{"formula": "PdCe2Ge", "sg": "P2_1/m", "xc": "GGA-PBEsol", "crystal density [g cm⁻³]": 8.241, "mean NN distance [angstrom]": 2.813, "lattice parameter a [angstrom]": 5.942, "b-axis length [angstrom]": 4.172, "lattice constant c [angstrom]": 7.992, "β angle of the conventional unit cell [deg]": 110.9}
{"formula": "Na2H4ScO4Cl", "sg": "P4/nmm", "xc": "GGA-PBEsol", "crystal density [g cm⁻³]": 2.089, "mean NN distance [angstrom]": 1.407, "lattice parameter a [angstrom]": 7.851, "lattice constant c [angstrom]": 5.013, "mean distance between the scandium site and the 4 closest atoms [angstrom]": 1.982}
{"formula": "Al3Cu3Ag", "sg": "R3m", "xc": "r²SCAN", "crystal density [g cm⁻³]": 6.391, "mean NN distance [angstrom]": 2.604, "lattice parameter a [angstrom]": 2.782, "lattice constant c [angstrom]": 44.14, "mean distance between the silver site and the 12 closest atoms [angstrom]": 2.766}
{"formula": "CdTiO3", "sg": "Pnma", "xc": "r²SCAN", "crystal density [g cm⁻³]": 6.255, "mean NN distance [angstrom]": 2.028, "lattice parameter a [angstrom]": 5.438, "b-axis length [angstrom]": 7.641, "lattice constant c [angstrom]": 5.322, "mean distance between the titanium site and the 6 closest atoms [angstrom]": 1.971, "observed": "density 6.5 g/cm³ (orthorhombic, 298 K), a = 5.422, b = 7.619, c = 5.307 Å (300 K, high-resolution neutron powder diffraction, on the paper's own axes)"}
{"formula": "Co4V3TiSi4", "sg": "Pm", "xc": "r²SCAN", "crystal density [g cm⁻³]": 6.319, "mean NN distance [angstrom]": 2.329, "lattice parameter a [angstrom]": 5.967, "b-axis length [angstrom]": 3.559, "lattice constant c [angstrom]": 6.789, "β angle of the conventional unit cell [deg]": 90.39}
{"formula": "KCs2HS2O8", "sg": "C2/m", "xc": "HSE", "crystal density [g cm⁻³]": 3.320, "mean NN distance [angstrom]": 1.745, "lattice parameter a [angstrom]": 10.84, "b-axis length [angstrom]": 5.918, "lattice constant c [angstrom]": 8.612, "β angle of the conventional unit cell [deg]": 115.6}
{"formula": "CdHg3Se3Te", "sg": "Amm2", "xc": "r²SCAN", "crystal density [g cm⁻³]": 7.236, "mean NN distance [angstrom]": 2.698, "lattice parameter a [angstrom]": 4.441, "b-axis length [angstrom]": 8.883, "lattice constant c [angstrom]": 12.55, "mean distance between the cadmium site and the 4 closest atoms [angstrom]": 2.699}
{"formula": "Ru2MnMg", "sg": "R-3m", "xc": "GGA-PBEsol", "crystal density [g cm⁻³]": 8.761, "mean NN distance [angstrom]": 2.579, "lattice parameter a [angstrom]": 4.230, "lattice constant c [angstrom]": 10.33, "mean distance between the ruthenium site and the 8 closest atoms [angstrom]": 2.587}
{"formula": "InGa3P3Sb", "sg": "P3m1", "xc": "GGA-PBEsol", "crystal density [g cm⁻³]": 4.768, "mean NN distance [angstrom]": 2.421, "lattice parameter a [angstrom]": 4.032, "lattice constant c [angstrom]": 13.32, "mean distance between the phosphorus site and the 4 closest atoms [angstrom]": 2.449}
{"formula": "Au5Ni4", "sg": "I4/mmm", "xc": "GGA-PBEsol", "crystal density [g cm⁻³]": 15.95, "mean NN distance [angstrom]": 2.613, "lattice parameter a [angstrom]": 8.447, "lattice constant c [angstrom]": 3.559, "mean distance between the nickel site and the 12 closest atoms [angstrom]": 2.702}
{"formula": "AgAlKFrCl6", "sg": "F-43m", "xc": "HSE", "crystal density [g cm⁻³]": 3.768, "mean NN distance [angstrom]": 2.643, "lattice parameter a [angstrom]": 10.24, "mean distance between the aluminum site and the 6 closest atoms [angstrom]": 2.342}
{"formula": "LaCo2Ga", "sg": "P63/mmc", "xc": "r²SCAN", "crystal density [g cm⁻³]": 6.967, "mean NN distance [angstrom]": 2.504, "lattice parameter a [angstrom]": 4.189, "lattice constant c [angstrom]": 10.24, "mean distance between the cobalt site and the 11 closest atoms [angstrom]": 2.884}